Simulation summary

1. Mg3S2Te (P3m1): DFT-LDA (remark: doubtful) static permittivity 7.4
2. CaCuOS (Pmmm, no. 47): DFT (PBE) mean Fermi velocity 5.840 10⁵ m/s
3. WTiO$_4$ (Pmn2$_1$, no. 31), external pressure of 8 GPa: r2SCAN meta-GGA volume 10.5 Å³ per atom
4. Sb$_2$SeTe$_2$, 2D form, both in-plane lattice constants changed by +2.25%: r2SCAN meta-GGA mean electron mass 0.12 electron masses
5. Pb$_2$HfZrO$_6$ (Fm$\bar{3}$m, no. 225): DFT (PBEsol) mean electron mass 0.27 electron masses
6. CoPtGeSi (Pm, no. 6), biaxial ε$_∥$ = +0.75%, (001) plane: DFT (PBE) longest distance from Ge to its first shell of neighbours 2.866 Å, strain normal to the (001) plane -0.730 %
7. WS$_2$ (P6$_3$/mmc, no. 194), in the WSe$_2$ lattice: rev-vdW-DF2 (remark: without LO-TO splitting) top optical phonon 404 cm⁻¹ [measured: WS2 (P63/mmc): highest zone-centre phonon = 438 cm⁻¹ (at 300 K, by infrared reflectance, on a pressed pellet)]
8. ZrGeO$_4$ (Pmn2$_1$, no. 31): MS2 hole mass (harmonic mean over directions) 1.794 m_e
9. BaSrZn$_2$Ge$_2$ (P$\bar{6}$m2, no. 187): DFT (PBE) density of states within about 0.2 eV of the Fermi level 0.356 states/eV per atom, shear modulus (Hill average) 29.00 GPa, Young's modulus (Hill average) 70.19 GPa, elastic constant C11 95.40 GPa, elastic constant C12 26.54 GPa, elastic constant C13 13.92 GPa
10. TiPd austenite: AM05 volume 15.3 Å³ per atom [measured: volume = 16.08 Å³/atom (diffraction)]
11. NiAs-type AlAs: rSCAN volume 18.1 Å³ per atom [measured: AlAs (F-43m): volume = 22.67 Å³/atom (diffraction)]
12. Cr$_2$MnSb$_3$ (P$\bar{3}$m1, no. 164), biaxial ε$_∥$ = -1%, (0001) plane: DFT (PBEsol) net moment 1.32 μB per atom